Computed values

Calculations on rhombohedral AgMo (R-3m) with DFT (PBEsol) yield a formation enthalpy of 0.5 eV/atom.

Calculations on monoclinic C16H6F4N2O2 (P21/c) (P = 4 GPa) with rVV10 yield a volume of 9 Å³ per atom. As measured, C16H6F4N2O2 (P21/c) at ambient pressure has a volume of 10.29 Å³/atom (100 K, diffraction).

Calculations on SrCaNi4F12 (C2/m) with HSE06 hybrid DFT yield a min. F–1NN distance of 1.989 Å and a largest F–ligand distance in the first coordination shell of 2.042 Å.

Calculations on tetragonal ordered Sn0.5Ge1.5C3 (I-4m2) with DFT (PBEsol) yield a volume of 11 Å³ per atom.

Calculations on tetragonal SnHf2 (I4/mmm) (-1.5% equibiaxial strain in (001)) with MN15-L (remark: doubtful: the average over energy may be far from the value at the Fermi level itself, and can even change the other way) yield an average DOS within approximately ±0.2 eV of the Fermi level of 0.485 states/eV per atom.

With vdW-DF2, we obtain for LuNb2Al4 (I4/mmm) (+2% biaxial strain in the (001) plane) a volume of 20 Å³ per atom.

Calculations on cubic AgCo2S4 (Fd-3m) (P = 7.5 GPa) with vdW-DF-C09 yield an average DOS within approximately ±0.4 eV of the Fermi level of 0.508 states/eV per atom.

Calculations on β-CrPO4 (opposite spins on successive (001) layers) with mBJ yield a computed band-gap energy of 3.4 eV.

With DFT (PBEsol), we obtain for orthorhombic ordered Mg0.5Hg0.5S (Pmc21) (remark: without LO-TO splitting) an ω_max(Γ) of 348 cm^-1.

With PBEsol+DMFT, we obtain for cubic Fe4ReTi (F-43m) (with the lattice vectors of TiMnFe4) a maximum PM-phase persistent d-shell moment of 0.998 μB, a largest unscreened (instantaneous) d-shell local moment of 2.054 μB and a quasiparticle mass enhancement of 2.151.

Calculations on rhombohedral GeI3 (R-3) ((10-10) in-plane biaxial strain of +3%, no out-of-plane cell relaxation) with HSE06+D3 yield a computed minimum direct band gap of 3.040 eV, an energy relative to the unstrained structure of 1.706 meV/atom and an average of the two in-plane principal stresses (tension taken as positive) of 0.200 GPa.

Calculations on cubic EuB6 (Pm-3m) with PET-OMat-S (machine-learned potential) yield a K0 of 147 GPa. Measurements on it find a bulk modulus of 141 GPa.

Calculations on hcp Mg (P63/mmc) (+3% biaxial strain in the (0001) plane, other dimensions held) with r2SCAN meta-GGA (remark: doubtful) yield an average DOS within approximately ±0.2 eV of the Fermi level of 0.363 states/eV per atom and an energy relative to the unstrained structure of 11.64 meV/atom.

With PET-OMat-S (machine-learned potential), we obtain for trigonal Pb3Co2 (P-3m1) a volume of 21 Å³ per atom.

With DFT (PBEsol), we obtain for W2NiAl3 (R-3m) a formation enthalpy of -0.3 eV/atom.

With HSE06 hybrid DFT, we obtain for monoclinic CdAgCuSiSe2Te2 (C2) an average Cd-site bond length (4 nearest neighbors) of 2.791 Å.

With r2SCAN meta-GGA, we obtain for tetragonal Co2RuMgC (P4/mmm) (+1.5% equibiaxial strain in (001)) (remark: doubtful: the run may have ended in a false, metastable or unconverged electronic or spin state) an average DOS within approximately ±0.2 eV of the Fermi level of 0.840 states/eV per atom, a spin polarization ratio near the Fermi energy of -61.87 %, a largest local spin magnetic moment μ_spin of 1.497 μB, a mL (most magnetic element) of 0.055 μB, an energy relative to the unstrained structure of 23.40 meV/atom and an average of the two in-plane principal stresses (tension taken as positive) of 3.991 GPa.

With r2SCAN+SOC, we obtain for tetragonal Pd2W3 (I4/mmm) (+2% equibiaxial strain in (110)) an average DOS within approximately ±0.2 eV of the Fermi level of 0.728 states/eV per atom.

Calculations on tetragonal SiSe2 (I-42d) with PET-MAD-S 1.6+D3(BJ) (machine-learned potential) yield a volume of 25 Å³ per atom. In experiments on SiSe2 (Ibam), the volume is 28.28 Å³/atom (diffraction).

With PBE+U, we obtain for orthorhombic CrIr2Sr3O9 (Cmcm) a largest local spin magnetic moment μ_spin of 2.830 μB.

Calculations on trigonal HfLi2F6 (P-31m) (P = 9 GPa) with rev-vdW-DF2 yield a computed minimum direct band gap of 7.959 eV.

With ωB97X, we obtain for tetragonal Cu2BeGeSe4 (I-4) a computed minimum direct band gap of 5.945 eV.

Calculations on B8 AlP (-0.75% equibiaxial strain in (11-20)) with HSE06 hybrid DFT yield a volume of 16 Å³ per atom.

Calculations on FeAsP (P2/m) (on the lattice of RuAsP) with WC yield a computed minimum direct band gap of 0.383 eV.